Calculated properties

Within r2SCAN meta-GGA, the (10-11) surface plane of Lu2CuAl3 (No. 166) is found to have a surface energy per unit area of 1.52 J m⁻².

AgCuCdInS4 (No. 82) was studied in r2SCAN meta-GGA, where its formation energy per atom equals -0.51 eV per atom.

Tl6HgMoP8O16F16 (C2/m) was studied in r²SCAN+rVV10, where its elastic shear modulus equals 5 GPa and its E equals 15 GPa.

Within HSE06+D3, NaNbO3 (No. 161) is found to have an average volume per atom of 11.6 Å^3/atom. When it is measured, the volume is 11.93 Å³/atom (84 K, diffraction).

The (11-20) surface plane of SrAuAl (No. 187) was studied in r2SCAN meta-GGA, where its work function Φ equals 3.06 eV.

Li2PdPtIn (No. 160) was studied in r2SCAN meta-GGA, where its elastic shear modulus equals 21 GPa and its E equals 58 GPa.

Within r²SCAN+rVV10, Sr3Bi4O9 (P1) is found to have a formation energy per atom of -2.03 eV per atom.

SmOI (No. 129) was studied in the free ion's multiplets, where its effective magnetic moment of the free f ion at room temperature equals 1.6 μ_B.

Within r2SCAN meta-GGA, Ti8Co17Al7 (Fm-3m) is found to have a crystallographic density D_x of 6.66 g cm⁻³, an energy above the lowest-energy combination of other phases of 17 meV atom⁻¹, an atomisation energy per atom of 5.01 eV per atom and a DOS(E_F) of 0.26 per eV per atom.

SiAs (No. 160) was studied in HSE06+D3, where its average volume per atom equals 21.4 Å^3/atom.

The (0001) surface plane of Mg2Ga4O2S5Cl2 (No. 164) was studied in DD-RSH-CAM, as a correction to r²SCAN+rVV10, where its ionisation energy (DD-RSH-CAM) equals 9.80 eV and its electron affinity (EA) from the DD-RSH-CAM hybrid functional equals 7.42 eV.

Within r²SCAN+rVV10, Cs2Sc4O7 (P-31m) is found to have an elastic shear modulus of 53 GPa and an E of 137 GPa.

The (20-1) surface plane of Ni8GeSi7 (No. 2) (NSP calculation) was studied in r2SCAN meta-GGA, where its surface energy per unit area equals 1.90 J m⁻².

PbCu16Be7Ge7SiTe32 (No. 1) was studied in HSEsol, where its energy above the lowest-energy combination of other phases equals 24 meV atom⁻¹.

Within HSE06 hybrid DFT, hübnerite (MnWO4) is found to have a maximum local magnetic moment of 4.20 μ_B, a spontaneous magnetization of 0.00 T and an energy gain of the FM state over the most stable alternative spin configuration of -9 meV per magnetic atom. In experiments on it, the ordered moment is 4.5 μB (wolframite, monoclinic P2/c, for Mn, 9 K, neutron diffraction).

Within a learned potential, on slabs that it relaxed and DFT didn't, Fe2AlB2 (No. 55) is found to have a Wulff-averaged surface energy from slabs optimized by a machine learning interatomic potential without DFT relaxation of 2.33 J m⁻², an area fraction of the dominant facet family in the Wulff shape (MLIP-relaxed slabs, no DFT relaxation) of 32 %, a flatness of the Wulff polyhedron based on surface slabs relaxed only with a machine-learned force field of 1.05, an equilibrium crystal shape (ECS) elongation from MLFF-relaxed slabs without DFT relaxation of 1.09 and an ECS sphericity from MLFF-relaxed slabs without DFT relaxation of 0.93.

GdIn17Se9S9 (No. 156) was studied in r²SCAN+rVV10, where its formation energy per atom equals -0.59 eV per atom.

Ti3WC4 (Cmmm) was studied in r2SCAN meta-GGA, where its total magnetic moment per atom equals 0.00 μ_B/atom.

Within r²SCAN+rVV10, matlockite-type PbBrF is found to have a crystallographic density D_x of 7.74 g cm⁻³, an energy above the lowest-energy combination of other phases of -44 meV atom⁻¹ and an atomisation energy per atom of 3.71 eV per atom.

Within r2SCAN meta-GGA, NiCuZnAl (No. 216) is found to have a crystallographic density D_x of 7.35 g cm⁻³, an energy above the lowest-energy combination of other phases of 67 meV atom⁻¹, an atomisation energy per atom of 3.73 eV per atom and a DOS(E_F) of 0.32 per eV per atom.

Within r²SCAN+U, LiMg2AlV4O8 (No. 122) is found to have an average volume per atom of 9.5 Å^3/atom.

Sr27O26 (No. 225) was studied in HSE06 hybrid DFT, where its calculated band gap with SOC equals 1.13 eV, its crystallographic density D_x equals 4.95 g cm⁻³ and its energy above the lowest-energy combination of other phases equals 18 meV atom⁻¹.

Ca6Sc15Th2HfO32 (No. 6) was studied in r2SCAN meta-GGA, where its total magnetic moment per atom equals 0.00 μ_B/atom.

Hf4Tl2GaN2 (No. 187) was studied in r2SCAN meta-GGA, where its elastic shear modulus equals 75 GPa and its E equals 188 GPa.